In experiments on unstrained PbTe (Fm-3m), the density is 8.16 g/cm³ (300 K). PBEsol predicts that rocksalt lead telluride (Fm-3m) (under biaxial strain of +1% in the (001) plane) has a mass per unit volume of 8.154 g/cm^3, a mean NN distance of 3.219 Å, a min. Te–1NN distance of 3.219 Å, a maximum distance from Te to its first-shell neighbors of 3.254 Å and a lattice strain perpendicular to the (001) planes of -0.075 %.

PBEsol predicts that GeBiSbSe4 (I-4m2) has a mass per unit volume of 6.550 g/cm^3, a mean NN distance of 2.810 Å, a cell parameter a of 5.713 Å, a unit-cell edge length c of 11.18 Å and an average distance from the Se site to its first coordination shell of 2.849 Å.

MACE-MPA-0 (machine-learned potential) predicts that ZnGeSi2P4 (I-4) (remark: doubtful: it relaxed to a cell whose proportions differ from the given one's by over 8%) has a G_VRH of 9.68 GPa, a modulus of elasticity (Hill average) of 27.63 GPa, an elastic stiffness c11 of 86.45 GPa, an elastic stiffness c12 of 47.44 GPa, an elastic stiffness c13 of 55.40 GPa and an elastic stiffness c33 of 82.23 GPa.

PET-OMat-S (machine-learned potential) gives ordered Sn0.5Ge1.5SiN4 (Pm) (remark: without LO-TO splitting) a maximum zone-center phonon frequency (no LO-TO splitting) of 936 cm^-1.

SevenNet-l3i5 (machine-learned potential) gives ZrCrN2 (P4/mmm) a softest optical mode frequency at q = 0 (negative if unstable) of -182.0 cm^-1.

PET-MAD-S 1.6 (machine-learned potential) gives BaZn2Si2 (Imm2) a softest optical mode frequency at q = 0 (negative if unstable) of 71.78 cm^-1.

SevenNet-0 (machine-learned potential) gives Sr2HfRuO6 (I4/m) (under biaxial strain of -1% in the (100) plane) an atomic volume of 13.1 Å³/atom.

AM05 predicts that Ti6BSi2 (P-62m) ([1-100], [0001] shear strain component = +3%) has a DOS(EF) of 0.612 states/eV per atom.

HSE06 predicts that AgCrMn3O8 (C2/m) has a calculated bandgap energy of 2.12 eV.

LDA gives a 2D sheet of HfVS4 a mean density of states in a window of roughly ±0.2 eV centred on EF of 0.552 states/eV per atom, a spin polarization ratio near the Fermi energy of 78.73 % and a maximum site-projected spin moment of 0.906 Bohr magnetons.

In experiments on CrTe (P63/mmc), the saturation moment per atom is 1.2 μB (hexagonal pyrrhotite structure, 0 K). PBE gives hexagonal chromium monotelluride (remark: not the ground state) a net spin moment of 0.00 μB per atom.

r2SCAN gives Na2MnSnO4 (Pmn21) a net spin moment of 0.62 μB per atom.

As measured, BN (cubic, F-43m) at ambient pressure has a static permittivity of 7.1 (300 K, IR reflectivity). PBE gives cubic boron nitride (pressure: 4.5 GPa) an εs of 6.9.

PBE gives thiospinel CoNi2S4 (Fd-3m) (under biaxial strain of +2% in the (100) plane) an atomic volume of 15.1 Å³/atom.

PBE predicts that Be3CdO4 (I-42m) (in the Be3ZnO4 lattice) has a mean NN distance of 1.702 Å and a ⟨d⟩ from the Cd site to its 4 NNs of 2.056 Å.

PET-OMAD-S (machine-learned potential) gives Pt3Cd3Al2 (Pmm2) a softest optical mode frequency at q = 0 (negative if unstable) of 39.91 cm^-1.

MACE-MPA-0 (machine-learned potential) gives scandium tantalate (ScTaO4) (Cmmm) (under biaxial strain of -1.2% in the (001) plane) an E_strained − E_unstrained of 3.893 meV atom⁻¹ and a half-trace of the in-plane stress tensor (compression negative) of -4.344 GPa.

rSCAN predicts that AlB2-type lutetium diboride has a mean density of states in a window of roughly ±0.2 eV centred on EF of 0.262 states/eV per atom and a Fermi velocity averaged over the Fermi surface of 7.254 10⁵ m/s.

PBEsol predicts that LaRhGa3 (I4mm) has an atomic volume of 19.5 Å³/atom.

Stillinger-Weber (force field) gives ordered Cd0.75Zn0.25S0.75Se0.25 (R3m) (under biaxial strain of +1.6% in the (10-10) plane) an atomic volume of 24.8 Å³/atom.

PBE predicts that Sr2SI2 (Ibam) has a cell parameter a of 8.267 Å, a b of 12.62 Å, a unit-cell edge length c of 7.824 Å, a mass per unit volume of 3.751 g/cm^3 and a mean NN distance of 3.043 Å.

MACE-MPA-0 (machine-learned potential) gives Mg2ZnO3 (C2/c) an atomic volume of 9.8 Å³/atom.

PET-OMat-S (machine-learned potential) predicts that In3AuSn (Cm) (remark: doubtful; without LO-TO splitting) has a maximum zone-center phonon frequency (no LO-TO splitting) of 127 cm^-1.

Measurements on LiZnPS4 (I-4) at ambient pressure find a volume of 20.96 Å³/atom (diffraction). PET-OMat-S (machine-learned potential) gives LiZnPS4 (I-4) (at 1 GPa) an atomic volume of 21.3 Å³/atom.

r2SCAN gives ordered ScIn0.5Al0.5O3 (R3) an E_f of -3.19 eV/atom.

LDA gives MoReTe4 (P-6m2) a mean density of states in a window of roughly ±0.2 eV centred on EF of 0.659 states/eV per atom and a maximum site-projected spin moment of 0.034 Bohr magnetons.

r2SCAN gives PdAl2 (Fm-3m) (remark: without LO-TO splitting) a maximum zone-center phonon frequency (no LO-TO splitting) of 282 cm^-1.

CHGNet 0.3.0 (machine-learned potential) predicts that Fe2Co3Ni3 (Pmmm) has an atomic volume of 11.0 Å³/atom.

PET-OMat-S (machine-learned potential) predicts that Mn2NiCo (Pmm2) (remark: without LO-TO splitting) has a maximum zone-center phonon frequency (no LO-TO splitting) of 293 cm^-1.

r2SCAN+D4 predicts that CdTe5 (Pmna) has a mean density of states in a window of roughly ±0.4 eV centred on EF of 0.433 states/eV per atom.

Measurements on unstrained Ni2GeO4 (spinel, Fd-3m) find an ordered moment of 2.2 μB (for Ni, neutron diffraction). r2SCAN gives spinel nickel germanate (under biaxial strain of +1.5% in the (001) plane, other dimensions fixed) a mh* (harmonic average over directions) of 1.513 m_e, a maximum site-projected spin moment of 1.664 Bohr magnetons and a half-trace of the in-plane stress tensor (compression negative) of 6.547 GPa.

When TiN (Fm-3m) is measured, the bulk modulus is 292 GPa. PBE predicts that rock-salt TiN (Fm-3m) has an incompressibility of 279 GPa.